First-principles data

* In4PAsSb2 (Pmm2), -0.5% biaxial strain in the (001) plane: DFT-r2SCAN a-axis length 4.425 Å, unit-cell edge length b 4.426 Å, c lattice constant 12.59 Å, ρ 5.447 g/cm3, mean nearest-neighbour distance 2.694 Å, smallest first-neighbour distance of arsenic 2.663 Å
* Ag3 Cu1 (Pm-3m): DFT-r2SCAN a-axis length 3.990 Å, ρ 10.12 g/cm3, mean nearest-neighbour distance 2.821 Å
* La6 O1 S1 Te4 (C2/m), at a pressure of 8 GPa: DFT-r2SCAN a-axis length 22.88 Å, unit-cell edge length b 4.110 Å, c lattice constant 7.166 Å, ρ 7.214 g/cm3, mean nearest-neighbour distance 2.893 Å, smallest first-neighbour distance of oxygen 2.606 Å
* Cs1 Ga1 Hg2 Se4 (I222): DFT-r2SCAN a-axis length 6.698 Å, unit-cell edge length b 8.482 Å, c lattice constant 9.307 Å, ρ 5.776 g/cm3, mean nearest-neighbour distance 2.602 Å, mean separation ⟨d⟩ between mercury and its 2 closest neighbors 2.479 Å
* InAl3As4 (Pmm2): DFT-HSE06 a-axis length 4.088 Å, unit-cell edge length b 8.185 Å, c lattice constant 5.779 Å, ρ 4.254 g/cm3, mean nearest-neighbour distance 2.478 Å
* Al2 B1 In1 N4 (P-42m): DFT-r2SCAN a-axis length 4.381 Å, c lattice constant 4.273 Å, ρ 4.771 g/cm3, mean nearest-neighbour distance 1.778 Å, smallest first-neighbour distance of boron 1.663 Å, distance from B to its farthest first-shell neighbor 1.663 Å
* Ge1 K4 P4 Si1 (I222), -2% [001] uniaxial strain: DFT-r2SCAN a-axis length 6.218 Å, unit-cell edge length b 6.932 Å, c lattice constant 12.76 Å, ρ 2.302 g/cm3, mean nearest-neighbour distance 2.683 Å, smallest first-neighbour distance of germanium 2.346 Å
* Li2 Na2 P2 Sr1 (R-3m): DFT-r2SCAN a-axis length 4.444 Å, c lattice constant 25.53 Å, ρ 2.389 g/cm3, mean nearest-neighbour distance 2.766 Å
* B2 VFe: DFT-r2SCAN (remark: doubtful) a-axis length 2.934 Å, ρ 7.022 g/cm3, mean nearest-neighbour distance 2.541 Å, mean separation ⟨d⟩ between iron and its 8 closest neighbors 2.541 Å; vs experiment: a = 2.91 Å (CsCl type)
* MgZnSSe (P-4m2), +1% biaxial strain in the (001) plane: DFT-r2SCAN a-axis length 4.041 Å, c lattice constant 11.22 Å, ρ 3.639 g/cm3, mean nearest-neighbour distance 2.431 Å, smallest first-neighbour distance of selenium 2.462 Å, distance from Se to its farthest first-shell neighbor 2.550 Å
* diamond cubic Si (Fd-3m): DFT-r2SCAN a-axis length 5.444 Å, ρ 2.312 g/cm3, mean nearest-neighbour distance 2.357 Å, mean separation ⟨d⟩ between silicon and its 4 closest neighbors 2.357 Å; vs experiment: a = 5.43 Å (diamond, 300 K), density = 2.33 g/cm³ (bulk)
* FeCuC5N6O (I4mm), +2.4% biaxial strain in the (001) plane: DFT-HSE06 a-axis length 7.273 Å, c lattice constant 10.96 Å, ρ 1.601 g/cm3, mean nearest-neighbour distance 1.246 Å, distance from N to its farthest first-shell neighbor 1.154 Å, strain along the (001) plane normal -0.663 %
* rock-salt BaO (Fm-3m): DFT-HSE06 a-axis length 5.529 Å, ρ 6.027 g/cm3, mean nearest-neighbour distance 2.764 Å, smallest first-neighbour distance of oxygen 2.764 Å, distance from O to its farthest first-shell neighbor 2.764 Å; vs experiment: a = 5.53 Å (rock salt), density = 6.001 g/cm³ (rock salt, 296 K, X-ray density)
* Cl5 Cs4 Tl1 (I4): DFT-r2SCAN a-axis length 10.86 Å, c lattice constant 6.958 Å, ρ 3.694 g/cm3, mean nearest-neighbour distance 3.288 Å, smallest first-neighbour distance of thallium 2.983 Å, distance from Tl to its farthest first-shell neighbor 3.289 Å
* Cd1 In4 S1 Sb4 (R3m): DFT-r2SCAN a-axis length 4.573 Å, c lattice constant 55.32 Å, ρ 5.423 g/cm3, mean nearest-neighbour distance 2.743 Å
* Ba1 Ca2 P2 (P-3m1), +1.5% [11-20] uniaxial strain: DFT-r2SCAN a-axis length 4.767 Å, c lattice constant 7.818 Å, ρ 2.986 g/cm3, mean nearest-neighbour distance 2.976 Å, smallest first-neighbour distance of barium 3.397 Å, distance from Ba to its farthest first-shell neighbor 3.444 Å
* pirquitasite (Ag<sub>2</sub>ZnSnS<sub>4</sub>) (I-4), at a pressure of 2 GPa: DFT-HSE06 a-axis length 5.781 Å, c lattice constant 10.80 Å, ρ 4.860 g/cm3, mean nearest-neighbour distance 2.392 Å, smallest first-neighbour distance of tin 2.396 Å, distance from Sn to its farthest first-shell neighbor 2.396 Å; vs experiment: Ag2ZnSnS4 (pirquitasite, I-4) at ambient pressure: density = 4.822 g/cm³ (calculated from X-ray cell, X-ray diffraction); Ag2ZnSnS4 (I-4) at ambient pressure: a = 5.813, c = 10.779 Å (295 K, joint neutron and X-ray powder Rietveld refinement)
* PbTi2O5 (Pmmn), at 3 GPa: DFT-r2SCAN a-axis length 3.834 Å, unit-cell edge length b 11.79 Å, c lattice constant 4.292 Å, ρ 6.553 g/cm3, mean nearest-neighbour distance 1.911 Å, smallest first-neighbour distance of titanium 1.710 Å
* 2H-CrS2 (P63/mmc): rVV10 a-axis length 3.082 Å, c lattice constant 12.26 Å, ρ 3.825 g/cm3, mean nearest-neighbour distance 2.312 Å, mean separation ⟨d⟩ between sulfur and its 3 closest neighbors 2.312 Å
* Al1 O1 Sr3 (Pm-3m): DFT-PBEsol a-axis length 5.110 Å, ρ 3.806 g/cm3, mean nearest-neighbour distance 2.767 Å, mean separation ⟨d⟩ between aluminum and its 12 closest neighbors 3.613 Å
* Mg1 Pd6 W1 (P4/mmm): DFT-r2SCAN a-axis length 3.908 Å, c lattice constant 7.853 Å, ρ 11.72 g/cm3, mean nearest-neighbour distance 2.725 Å
* In1 O4 P1 (I4<sub>1</sub>/amd): DFT-PBEsol a-axis length 6.707 Å, c lattice constant 5.906 Å, ρ 5.245 g/cm3, mean nearest-neighbour distance 1.662 Å, minimum nearest-neighbour distance for In 2.213 Å; vs experiment: In1 O4 P1 (orthorhombic, Cmcm): density = 4.9 g/cm³ (298 K)
* Ge1 S4 Si1 (I-4): DFT-r2SCAN a-axis length 5.621 Å, c lattice constant 8.842 Å, ρ 2.722 g/cm3, mean nearest-neighbour distance 2.150 Å
* Cd1 Cs2 K2 P2 (R-3m): DFT-r2SCAN a-axis length 5.830 Å, c lattice constant 29.35 Å, ρ 2.990 g/cm3, mean nearest-neighbour distance 3.053 Å